Simulation summary

Crystal	Space group	System	Functional	Remark	Result	experiment
InAl2AsSb2	Imm2	(010) slab, 12.9 Å slab	SG4	-	IP 4.8 eV	-
ordered BaMgSi0.5Ge0.5	Pmc21	-	rSCAN	-	formation energy -0.5 eV atom⁻¹	-
Ca2MnI6	-	neutral Mn-on-Ca antisite in a sheet, 36-atom host supercell	DFT-r2SCAN	-	electron affinity (EA) 3.6 eV	-
Al2InAs3	Cmc21	-	TASK	-	hole effective mass (harmonic mean over directions) 0.327 m0	-
Mg7Pd2Ag	P3m1	-	DFT-HSE06	doubtful: it includes the strain energy of another functional's geometry	formation energy -0.3 eV atom⁻¹	-
CsScCdCl6	P312	neutral interstitial Cd, 27-atom host supercell	optB88-vdW	-	calculated maximum gap around the Fermi energy 1.859 eV; calculated ε(lowest unoccupied) − ε(highest occupied) 1.574 eV	-
In2GaAl3N6	Pm	-	DFT-HSE06	-	calculated maximum gap around the Fermi energy 2.572 eV; calculated ε(lowest unoccupied) − ε(highest occupied) 2.572 eV	-
TaCo2Al	Fm-3m	(110) surface, 8.3 Å film	HISS	-	calculated bandgap 0.0 eV	-
Zr6C5	C2/m	-	DFT (LDA)	-	electronic density of states near the Fermi level (within about 0.4 eV) 0.300 states/eV per atom	-
Zr2TiS6	P-3m1	-	DD-r2SCANH	-	calculated maximum gap around the Fermi energy 1.126 eV; calculated ε(lowest unoccupied) − ε(highest occupied) 1.126 eV	-
Zr3Ti2Ir3	P63/mcm	neutral Ti-on-Ir antisite, 32-atom host supercell	DFT-PBEsol	-	electronic density of states near the Fermi level (within about 0.4 eV) 1.037 states/eV per atom	-
CsNaCd2Sb2	P-3m1	-	DFT-r2SCAN	-	lattice constant a 4.879 angstrom; cell length c 9.565 angstrom	-
Cu2GeS3	Cmc21	Sn substituting for Ge, 1 in 6	DFT-r2SCAN	-	calculated maximum gap around the Fermi energy 0.569 eV; calculated ε(lowest unoccupied) − ε(highest occupied) 0.569 eV	undoped Cu2GeS3 (Cc): band gap = 1.65 eV (powder, 295 K, quantum-efficiency edge)
Sr3NbFe2O9	P-3m1	-	N12-SX	-	maximum local spin moment 3.824 μB	-
Ag2ZnSiS4	Pc	substitutional I on the S site (site 4 of 4), 1 of 16 replaced	DFT-r2SCAN	-	net spin magnetic moment per cell 1 μB; maximum local spin moment 0.266 μB	-
Ni2Cu4Sn7Sb	Pm	-	DFT-r2SCAN	-	electronic density of states near the Fermi level (within about 0.4 eV) 0.378 states/eV per atom	-
FeBi2F8	C2/m	(010) slab, 3.7 Å slab	PBEsol+SOC	-	maximum local spin moment 3.625 μB; max. abs. orbital moment on a single atom 0.217 μB	-
FeCoB	Ima2	-	MS-PBEl	-	total magnetic moment per atom 1.2 Bohr magnetons per atom	-
Sc7As2Te2	Imm2	-	DFT-HSE06	doubtful: the average over energy may be far from the value at the Fermi level itself, and can even change the other way	electronic density of states near the Fermi level (within about 0.4 eV) 0.537 states/eV per atom	-
NbRh3	Pm-3m	-	MS-B86bl	-	electronic density of states near the Fermi level (within about 0.4 eV) 0.539 states/eV per atom	-
Au4Ag	I4/mmm	neutral Ag-on-Au antisite (next to 4 Ag and 8 Au), 25-atom host supercell	DFT (LDA)	-	electronic density of states near the Fermi level (within about 0.4 eV) 0.256 states/eV per atom	-
Ag2ClF2	Fddd	-	SOGGA	-	electronic density of states near the Fermi level (within about 0.4 eV) 0.526 states/eV per atom	-
2H-metallic silver	-	substitutional Zr atom, 1 of 36 replaced	DFT-r2SCAN	doubtful	substitution energy 0.5 eV	-
VPdTe4	-	Fe substituting for V in a sheet, 1 in 6	HISS	-	maximum local spin moment 1.760 μB	-